bixbyite In2O3 (space group Ia-3) was studied in PBE0, where its cell volume per atom equals 13 Å³/atom. When In2O3 (Ia-3) is measured, the volume is 12.94 Å³/atom (diffraction).
Sb2O3 (space group Fd-3m) was studied in r2SCAN+D4, where its cell volume per atom equals 17 Å³/atom. In the lab, it shows a volume of 17.34 Å³/atom (diffraction).
KLuW2O8 (space group C2/c) was studied in hybrid DFT (HSE06), where its cell volume per atom equals 13 Å³/atom. Experimentally, it has a volume of 12.85 Å³/atom (293 K, diffraction).
Within r2SCAN+D3, AsI3 (space group R-3) is found to have a formation energy per atom of -0.2 eV/atom. Experiment gives it a formation enthalpy of -57 kJ/mol (298 K).
Pb₅S₂I₆ (space group C2/m) (on the r2SCAN+rVV10 structure) was studied in G0W0@HSE06, where its calculated bandgap energy equals 2.9 eV. Experimentally, it has an optical gap of 2.0 eV (approximate value, reflection spectra).
gadolinium aluminate perovskite was studied in B3LYP, where its ion-clamped dielectric constant equals 3.88.
Within RPBE, eulytine (bismuth orthosilicate) is found to have a polycrystalline shear modulus G of 42.9 GPa, a polycrystalline elastic modulus E of 94.3 GPa, an isotropic transverse contraction ratio of 0.0992, an elastic constant C11 of 96.2 GPa, an elastic constant C12 of 10.7 GPa and an elastic constant C13 of 10.7 GPa.
Within revPBE, lanthanum orthoferrite (LaFeO₃) is found to have a calculated lowest direct bandgap of 0.81 eV.
Within revPBE, hcp Dy (space group P63/mmc) is found to have a longitudinal wave velocity vl of 3.01 km/s, a shear-wave speed of 1.79 km/s and a θ_Debye of 184 K. In the lab, it shows a longitudinal speed of sound of 3.07 km/s, a transverse speed of sound of 1.733 km/s (293 K) and a Debye temperature of 158 K (298 K, calorimetric).
La2O2Te (space group I4/mmm) (on the r2SCAN structure) was studied in G0W0@r2SCAN, where its calculated bandgap energy equals 3.4 eV.
MgBr₂ (magnesium bromide) (space group P-3m1) was studied in revTPSS (remark: it relaxed far from the starting structure), where its formation energy per atom equals -1.6 eV/atom. Experimentally, it has a formation enthalpy of -519 kJ/mol (298 K).
Within r2SCAN+D3, EuZnGeS4 (space group Fddd) is found to have a formation energy per atom of -1.1 eV/atom.
Within G0W0@r2SCAN, plus r2SCAN's shift by spin-orbit coupling, SnMgSrSe₄ (space group Fdd2) (on the r2SCAN+rVV10 structure) is found to have a calculated lowest direct bandgap of 3.34 eV.
Within vdW-DF-cx, Cs₂W₃O₁₂Te (space group P6₃) is found to have a K0 of 58 GPa.
cotunnite (lead(II) chloride) (space group Pnma) was studied in revPBE, where its unit-cell parameter a equals 7.725 Å, its lattice parameter b equals 4.465 Å and its lattice parameter c equals 15.082 Å. When PbCl2 (Pnma) is measured, a = 7.605 Å (compiled crystal data, on the paper's own axes).
Within DFT (r2SCAN), BaCuSF (barium copper sulfur fluoride) (space group P4/nmm) is found to have a cohesive energy per atom of 4.72 eV/atom.
spinel CdCr2S4 (space group Fd-3m) was studied in r2SCAN+D3 (remark: D3 may have made this false), where its formation energy per atom equals -1.1 eV/atom.
Within PBE0, GdB₆ (gadolinium hexaboride) (space group Pm-3m) is found to have a cell volume per atom of 10 Å³/atom. Experiment gives it a volume of 9.93 Å³/atom (diffraction).
CrB-type yttrium monosilicide (space group Cmcm) was studied in PBE0, where its cell volume per atom equals 21 Å³/atom.
KF (space group Fm-3m) was studied in PET-OMAD, Reuss's bound at 300 K, on a structure that the potential relaxed and DFT didn't, where its K0 equals 27 GPa. Experimentally, it has a bulk modulus of 29.3 GPa (NaCl type, mean cation polyhedral modulus, equals crystal's by symmetry).
Within PET-MAD (a learned potential that was trained on r2SCAN), at its own relaxed structure and not DFT's, GaCl₃ (gallium trichloride) (space group C2/m) is found to have a cell volume per atom of 31 Å³/atom. Experimentally, it has a volume of 29.31 Å³/atom (diffraction).
FeB-type lanthanum monosilicide was studied in hybrid DFT (HSE06), where its formation energy per atom equals -0.8 eV/atom. In experiments on it, the formation enthalpy is -130 kJ/mol (298 K).
Ca12Al14O33 (space group I-4) was studied in r2SCAN+rVV10, where its formation energy per atom equals -3.3 eV/atom. In experiments on Ca12Al14O33 (I-43d), the formation enthalpy is -19374 kJ/mol, or -3.4034 eV/atom (298 K).
Within SCAN, CrSc₃O₆ (space group R-3) (remark: without LO-TO splitting) is found to have a highest optical phonon frequency at Γ of 709 1/cm.
CaF₂ (calcium fluoride) (space group Fm-3m) was studied in hybrid DFT (HSE06), where its cell volume per atom equals 14 Å³/atom. Experiment gives it a volume of 13.59 Å³/atom (diffraction).
Within rev-vdW-DF2, zircon-type ZrSiO₄ is found to have a K0 of 215 GPa. Experimentally, it has a bulk modulus of 230 GPa (zircon, tetragonal, earlier measurement).
Within PBE0, In₃AgK₂Se₆ (space group C2/c) is found to have a calculated bandgap energy of 2.7 eV.
layered LCO (space group R-3m) (on the r2SCAN+U structure) was studied in G0W0@r2SCAN, where its calculated lowest direct bandgap equals 2.99 eV.
orthorhombic platinum silicide (space group Pnma) was studied in revPBE, where its formation energy per atom equals -0.7 eV/atom. Experimentally, it has a formation enthalpy of -120 kJ/mol, or -0.62 eV/atom (298.15 K).
L21 MnRh₂Ge (on the r2SCAN structure) was studied in RPA, where its cohesive energy per atom equals 4.97 eV/atom.
gamma-silver(I) tungstate (space group Fd-3m) was studied in HSE06+D3 (remark: D3 may have made this false), where its cell volume per atom equals 14 Å³/atom.
Within DFT (PBE), rocksalt lithium fluoride is found to have a formation energy per atom of -2.9 eV/atom. In experiments on it, the formation enthalpy is -617 kJ/mol (298 K).